First-principles data

We ran PET-OMat-S+D3(BJ) (machine-learned potential) on fcc Ar (ε_biax = +1.6% in the (111) plane) and found that its mean atomic volume is 40 Å³ per atom.
When HfTa2Ge2 (P4/mbm, no. 127) (ε_[110] = +1%, uniaxial) is calculated with DFT (r2SCAN), the mean density of states in a window of roughly ±0.2 eV centred on E_F is 0.237 states/eV per atom, the energy difference ΔE with respect to the unstrained lattice is 1.364 meV atom⁻¹ and the σ_uniaxial (tensile > 0) is 2.466 GPa.
In the lab, Ga2O3 (R-3c) shows a = 4.982, c = 13.433 Å (powder) and a density of 6.4762 g/cm³ (α (corundum), 297 K, X-ray density). When α-Ga2O3 is calculated with DFT (r2SCAN), the a is 4.998 Å, the c-axis length is 13.47 Å, the calculated density is 6.407 g/cm^3, the mean distance to the closest neighbouring atom is 1.932 Å, the shortest Ga–X distance (X in the first shell) is 1.932 Å and the maximum first-shell bond length around gallium is 2.075 Å.
We ran DD-RSH-CAM on Ni3ZnO7 (R-3, no. 148) and found that its theoretical E_g is 3.0 eV.
When RbIn2GaI4 (P2/m, no. 10) is calculated with DFT (r2SCAN) (remark: without LO-TO splitting), the highest-frequency Γ mode without LO–TO splitting is 94 cm⁻¹.
When Sr2Ti2O5 (P4/mmm, no. 123) is calculated with SevenNet-l3i5 (machine-learned potential), the mean atomic volume is 13 Å³ per atom.
We ran MS-B86bl on MnCo3Pt2Ni2 (P-4m2, no. 115) (pressure: 4 GPa) and found that its mean density of states in a window of roughly ±0.2 eV centred on E_F is 0.525 states/eV per atom, its spin polarization around the Fermi energy is -34.11 % and its maximum local spin moment is 3.622 μ_B.
When ordered In0.5Al0.5Se (I-42d, no. 122) (pressure: 2 GPa) is calculated with DFT-PBEsol, the electron effective mass m* is 0.28 mₑ.
We ran DFT (r2SCAN) on AcLaTl2Te3Se (C2/m, no. 12) (ε_biax = +1% in the (001) plane) and found that its mean atomic volume is 39 Å³ per atom.
When Cs2LiNF6 (Fm-3m) (at 3 GPa) is calculated with EV93 (remark: doubtful), the harmonic average of the effective mass of holes over crystal directions is 4.203 mₑ.
When Sr2PtHg (R3m, no. 160) is calculated with optB86b-vdW, the mean density of states in a window of roughly ±0.2 eV centred on E_F is 0.578 states/eV per atom.
When Sc2Pt8P (P4/mmm, no. 123) (pressure: 4.5 GPa) is calculated with DFT (LDA), the theoretical E_g is 0.0 eV.
We ran DFT (r2SCAN) on Mg2LaAs2 (P-3m1, no. 164) (ε_biax = +1.5% in the (0001) plane) and found that its mean atomic volume is 24 Å³ per atom.
We ran PET-OMat-S (machine-learned potential) on Ta2Co2Al (P4/mbm) (remark: without LO-TO splitting) and found that its highest-frequency Γ mode without LO–TO splitting is 314 cm⁻¹.
When Rh8Ga (I4/mmm, no. 139) is calculated with DFT-PBEsol, the mean atomic volume is 14 Å³ per atom.
We ran HSE06+D3(BJ) on W2VSe4Te2 (P3m1, no. 156) (remark: doubtful) and found that its theoretical E_g is 0.4 eV.
When C8H8OSe2 (P-1, no. 2) is calculated with rVV10 (remark: without LO-TO splitting), the highest-frequency Γ mode without LO–TO splitting is 3052 cm⁻¹.
When ordered Zn0.75Hg0.25Se (Fmm2, no. 42) (Amm2 atomic arrangement) is calculated with hybrid DFT (HSE06), the theoretical E_g is 1.6 eV.
When wolframite-type MnMoO4 (ε_biax = -1.5% in the (001) plane) is calculated with DFT-PBEsol, the maximum local spin moment is 4.076 μ_B, the energy difference ΔE with respect to the unstrained lattice is 3.391 meV atom⁻¹ and the avg. in-plane stress (+ = tension) is -3.012 GPa.
When Ta2VSiC4 (P3m1, no. 156) is calculated with hybrid DFT (HSE06), the mean atomic volume is 12 Å³ per atom.
We ran DFT-PBEsol on In4B3P7 (Imm2) (at 12 GPa) and found that its mean atomic volume is 17 Å³ per atom.
We ran HISS on CoPtNi2Si4 (Amm2, no. 38) (ordered, space group Amm2, 60% unlike pairs) and found that its theoretical E_g is 0.0 eV.
We ran MACE-MPA-0 (machine-learned potential) on ordered Mg0.2Zn0.8S0.8Te0.2 (I-4m2, no. 119) and found that its E_form is -0.8 eV/atom.
We ran DFT-PBEsol on NbMoRuNi (F-43m, no. 216) and found that its mean atomic volume is 14 Å³ per atom.